Simulation summary

Q: What does DFT-PBEsol give for otavite (CdCO3) (R-3c) (+4.5% biaxial strain in the (0001) plane, other dimensions held)?
A: The calculated energy gap is 2.15 eV.

In the lab, NbNO (P21/c) shows an optical gap of 2.1 eV (at an unstated temperature, on a film).
Task: estimate the HSE06@PBE result for baddeleyite-type NbNO (P21/c).
Answer: calculated energy gap 3.09 eV

Task: estimate the DFT-r2SCAN result for KGaSe$_{2}$ (I-42d) (+0.8% biaxial strain in the (001) plane).
Answer: calculated energy gap 2.22 eV

When unstrained NbAl3 (tI8 (Al3Ti type), I4/mmm) is measured, the band gap is 0 eV (a metal, no gap).
Q: What does AM05 give for D022 niobium trialuminide (+2.25% shear strain between [110] and [001])?
A: The calculated energy gap is 0.00 eV.

Task: estimate the DFT (LDA) result for Ga$_{2}$PCl (P-6m2).
Answer: calculated energy gap 0.43 eV

Q: What does GW (G0W0 from PBE) give for InGaAlP3 (P3m1) (-0.75% uniaxial strain along [1-100])?
A: The calculated energy gap is 1.63 eV.

Task: estimate the DFT-r2SCAN result for Mg$_{2}$GeSnO$_{6}$ (Cc) (+0.5% biaxial strain in the (100) plane).
Answer: calculated energy gap 2.69 eV

Q: What does GW (G0W0 from PBE) give for WMo$_{3}$S$_{5}$Se$_{3}$ (Pm) (+3% uniaxial strain along [010])?
A: The calculated energy gap is 1.11 eV.

Q: What does HSE06@PBE give for Ba$_{4}$GaTaO$_{8}$ (C2/m) (+3.6% uniaxial strain along [100], other dimensions held)?
A: The calculated energy gap is 4.86 eV.

Experiment gives GaN (P63mc) a band gap of 3.42 eV (wurtzite, 300 K).
Q: What does HSE06+D3(BJ) give for wurtzite gallium(III) nitride (P6$_{3}$mc)?
A: The calculated energy gap is 2.97 eV.

Task: estimate the WC result for TaW (Cmmm).
Answer: calculated energy gap 0.00 eV

Measurements on Al2S3 (α, P61) find a band gap of 4.1 eV (300 K).
Q: What does GW (G0W0 from PBE) give for aluminium sulfide (R-3c)?
A: The calculated energy gap is 3.55 eV.

As measured, ScP (Fm-3m) at ambient pressure has a band gap of 1.1 eV (p to d gap).
Task: estimate the rSCAN result for NaCl-type scandium phosphide (at 8 GPa).
Answer: calculated energy gap 0.00 eV

Task: estimate the DFT-HSE06 result for NaNiF3 (Cmcm).
Answer: calculated energy gap 6.06 eV

Task: estimate the revPBE result for Cd3ZnSSe3 (Pm) (+2.4% biaxial strain in the (001) plane, other dimensions held).
Answer: calculated energy gap 0.60 eV

Task: estimate the DFT-PBEsol result for LaSi$_{2}$NbO$_{8}$ (I-4m2) (+2.4% biaxial strain in the (100) plane, other dimensions held).
Answer: calculated energy gap 2.08 eV